DFT results

DFT (LDA) gives Be2CuGaTe4 (I-42m) a hole mass (harmonic mean over directions) of 0.228 m_e. r²SCAN+rVV10 predicts that monoclinic W4Te7Se (Cm) (remark: doubtful) has a hole mass (harmonic mean over directions) of 1.245 m_e. DFT-PBEsol gives tetragonal Ba2TiSnO6 (P4/mmm) (remark: doubtful) a hole mass (harmonic mean over directions) of 1.097 m_e. DFT-PBEsol predicts that TlInB2O6 (R-3) (-3% biaxial strain in the (11-20) plane, other dimensions held) has a hole mass (harmonic mean over directions) of 1.282 m_e, an energy relative to the unstrained cell of 23.18 meV/atom and a mean in-plane stress, positive in tension of -11.68 GPa. DFT-r2SCAN predicts that rhombohedral Cd3Mg2Te5 (R3m) (+0.8% biaxial strain in the (0001) plane) has a hole mass (harmonic mean over directions) of 0.327 m_e, an energy relative to the unstrained cell of 0.857 meV/atom and a mean in-plane stress, positive in tension of 0.562 GPa. N12 predicts that monoclinic LaSnO2Br (Cm) (remark: doubtful) has a hole mass (harmonic mean over directions) of 1.185 m_e. PBEsol+D3(BJ) gives triclinic AlPSSe3 (P1) (remark: doubtful) a hole mass (harmonic mean over directions) of 0.875 m_e. DFT-PBEsol gives monoclinic Cs2CdSbH (P2_1/m) (remark: doubtful) a hole mass (harmonic mean over directions) of 2.551 m_e. DFT-PBEsol predicts that cubic strontium titanate (+1.5% shear strain between [001] and [110]) has a hole mass (harmonic mean over directions) of 1.114 m_e, a median energy of the optical transitions of 5.467 eV, an energy relative to the unstrained cell of 0.955 meV/atom and a shear stress of 1.710 GPa. PBEsol+D3 predicts that triclinic C3Se8 (P-1) (at 1 GPa) has a hole mass (harmonic mean over directions) of 0.904 m_e. TM gives MgPbZnSe3 (P3m1) (remark: doubtful: the cell isn't fully relaxed) a hole mass (harmonic mean over directions) of 0.291 m_e. DFT-r2SCAN predicts that perovskite potassium tantalate (remark: doubtful) has a hole mass (harmonic mean over directions) of 1.479 m_e. MS1 predicts that triclinic C18H4I4N4S4 (P-1) has a hole mass (harmonic mean over directions) of 4.274 m_e. DFT-r2SCAN predicts that monoclinic Al4SiO8 (C2/m) has a hole mass (harmonic mean over directions) of 5.914 m_e. DFT-PBEsol predicts that trigonal YAl5B2N8 (P3m1) has a hole mass (harmonic mean over directions) of 0.817 m_e. DFT-r2SCAN gives trigonal CaNa2Se2 (P-3m1) (on the lattice of CaAg2Se2) (remark: doubtful) a hole mass (harmonic mean over directions) of 0.722 m_e. DFT (LDA) predicts that hexagonal HfSSe (P6_3mc) has a hole mass (harmonic mean over directions) of 0.273 m_e. DFT-r2SCAN predicts that tetragonal Cd2GeSe4 (I-4) has a hole mass (harmonic mean over directions) of 0.346 m_e and an energy relative to the Aem2 structure of -69.97 meV/atom. TASK predicts that cubic Cs2TlAlCl6 (Fm-3m) (+0.75% biaxial strain in the (111) plane) has a hole mass (harmonic mean over directions) of 1.538 m_e. TASK predicts that orthorhombic Sb2SO6 (Ccce) has a hole mass (harmonic mean over directions) of 1.095 m_e and a median energy of the optical transitions of 7.545 eV. vdW-DF-C09 predicts that tetragonal AgAlGeS4 (I-4) (+2% uniaxial strain along [001]) has a hole mass (harmonic mean over directions) of 1.300 m_e. DFT-PBEsol predicts that orthorhombic PbTiSe3 (Amm2) has a hole mass (harmonic mean over directions) of 0.765 m_e. DFT-PBEsol gives rhombohedral SnSi5 (R32) (remark: doubtful: the gap is so narrow that the bands may be inverted) a hole mass (harmonic mean over directions) of 0.231 m_e. r²SCAN+D3(BJ) gives orthorhombic SnPtO4 (Cmmm) (remark: doubtful: the gap is so narrow that the bands may be inverted) a hole mass (harmonic mean over directions) of 1.524 m_e. LMBJ predicts that tetragonal Na2ZnSnSe4 (I-42m) has a hole mass (harmonic mean over directions) of 0.804 m_e. r²SCAN+D3(BJ) predicts that monoclinic InSeF (C2/m) has a hole mass (harmonic mean over directions) of 0.690 m_e, a shear modulus (Hill average) of 11.90 GPa, a Young's modulus (Hill average) of 31.55 GPa and a Poisson's ratio (Hill average) of 0.325. DFT-r2SCAN predicts that B4NPAs2 (P-4m2) has a hole mass (harmonic mean over directions) of 0.272 m_e and a median energy of the optical transitions of 6.678 eV. DFT-r2SCAN gives rhombohedral FrK2Au3Sb2 (R-3m) a hole mass (harmonic mean over directions) of 0.382 m_e. MS-PBEl predicts that Ga2Te5 (I4/m) has a hole mass (harmonic mean over directions) of 0.477 m_e. MS-PBEl predicts that AgGaTe2 (I-42d) (+1% biaxial strain in the (001) plane) has a hole mass (harmonic mean over directions) of 0.118 m_e. HSE06+D3 predicts that triclinic C16H12N8Te2 (P-1) (remark: doubtful) has a hole mass (harmonic mean over directions) of 3.959 m_e. In the lab, CuCrS2 (R3m) shows an ordered moment of 2.37 μB (for Cr, by neutron diffraction). vdW-DF gives hexagonal copper chromium disulfide (P6_3/mmc) a hole mass (harmonic mean over directions) of 1.370 m_e and a largest spin moment on one atom of 2.807 μB.